Compound & Space group & Case & experimental value & Theory & Remark & Result \\
\hline
RbY2TlS4 & P-6m2 & (11-20) surface, 4.0 Å film & - & HISS & - & computed E$_{g}$ 4.09 eV \\
La$_{8}$PtAu$_{2}$ & - & (110) slab, ≈10-Å-thick layer with the outermost La substituted by Y, indices in the ordered crystal's lattice basis & - & HISS & - & computed E$_{g}$ 0.00 eV \\
InBNP & Cm & - & - & PET-MAD-S 1.6 (machine-learned potential) & - & softest optical mode frequency at q = 0 (negative if unstable) 67.48 1/cm \\
NbMoAl$_{6}$ & C2/m, monoclinic & - & - & DFT-r2SCAN & - & minimum atomic pair distance r$_{min}$ 2.658 angstrom \\
YbHg & Pm$\bar{3}$m, cubic & scandium on the ytterbium site, 1 of 16 replaced & - & DFT-r2SCAN & - & energy of substitution 0.41 eV \\
HgZn$_{2}$Se$_{2}$Te(11$\bar{2}$0) surface & P3m1, trigonal & 4.2 Å slab & - & HISS & - & electron affinity (EA) 3.35 eV \\
aluminum arsenate(100) surface & P2$_{1}$, monoclinic & 8.9 Å slab & - & AM05 & doubtful: it includes the strain energy of another functional's geometry & surface energy 1.74 J/m² \\
lithium platinate & C2/m, monoclinic & - & - & DFT-r2SCAN & - & formation energy per atom -1.50 eV/atom \\
Cr$_{3}$Fe$_{3}$GeAs$_{2}$(10$\bar{1}$0) surface & P$\bar{6}$2m, hexagonal & 10.2 Å slab & - & DFT-HSE06 & - & net spin moment 1.97 Bohr magnetons per atom \\
Be$_{3}$ZnSe$_{4}$ & P$\bar{4}$3m, cubic & copper on the zinc site, 1 of 8 replaced & - & DFT-PBEsol & doubtful & net magnetic moment of the simulation cell (spin only) 0.244 Bohr magnetons; largest local magnetic moment (spin contribution) 0.069 Bohr magnetons \\
CsAcS2 & R-3m & P substituting for S, 1 in 14 & - & PET-OMat-S (machine-learned potential) & - & energy of substitution 3.15 eV \\
Ag$_{3}$AuIn$_{8}$ & P422, tetragonal & - & - & DFT-PBEsol & - & bulk elastic modulus 69 GPa \\
Ag$_{2}$ZnAsS$_{4}$ & I$\bar{4}$, tetragonal & - & - & PET-MAD-S 1.6 (machine-learned potential) & - & C$_{44}$ 11.29 GPa; VRH Poisson's ratio 0.409; polycrystalline longitudinal sound velocity 3.984 km/s; transverse acoustic velocity v$_{T}$ in polycrystalline form 1.564 km/s; Debye temperature (elastic) 187.7 K \\
hcp Sn & P63/mmc & (10-11) surface, 10.2 Å film & - & WC & - & average DOS within approximately ±0.2 eV of the Fermi level 0.632 states/eV per atom \\
Y$_{4}$AlGa$_{3}$O$_{12}$ & P$\bar{1}$, triclinic & - & - & DFT-PBEsol & - & volume per atom 10.7 A^3/atom \\
Au$_{3}$Bi$_{5}$Sb & P31m, trigonal & - & - & DFT-HSE06 & - & average DOS within approximately ±0.2 eV of the Fermi level 0.409 states/eV per atom \\
GaMoO$_{4}$F(100) surface & P4/nmm, tetragonal & 13.6 Å slab & - & DFT-r2SCAN & - & computed E$_{g}$ 3.51 eV \\
In2Ga2AlSb5 & I-4m2 & - & - & PET-OMat-S+D3(BJ) (machine-learned potential) & - & volume per atom 31.2 A^3/atom \\
K$_{2}$PtTe$_{2}$ & Immm, orthorhombic & - & - & DFT-HSE06 & - & a-axis lattice constant 3.985 angstrom; length of lattice vector b 7.959 angstrom; lattice constant c 10.40 angstrom; theoretical density 5.319 g/cc; average distance from each atom to its closest neighbor 2.998 angstrom; Te–neighbour distance averaged over the 2 closest atoms 2.644 angstrom \\
2H-SnS2 & P-3m1 & Bi substituting for Sn, 1 in 9 & - & rMGGAC & doubtful & net magnetic moment of the simulation cell (spin only) 0.926 Bohr magnetons \\
NaCdAs & Pnma & - & - & DFT (LDA) & doubtful: it includes the strain energy of another functional's geometry & formation energy per atom -0.40 eV/atom \\
PbBi2Po4 & R-3m & neutral Bi interstitial, 28-atom cell, from the pure elements & - & r2SCAN+SOC & doubtful: it includes the strain energy of another functional's geometry & formation energy E$_{f}$ 1.12 eV \\
potassium hexafluoroarsenate & C2/m, monoclinic & - & KAsF6 (R-3): volume 14.17 Å³/atom (291 K, diffraction) & SevenNet-0 (machine-learned potential) & - & volume per atom 16.5 A^3/atom \\
CsCl-type TiRu & - & zinc on the ruthenium site, 1 of 16 replaced & - & DFT-HSE06 & - & average DOS within approximately ±0.4 eV of the Fermi level 0.180 states/eV per atom \\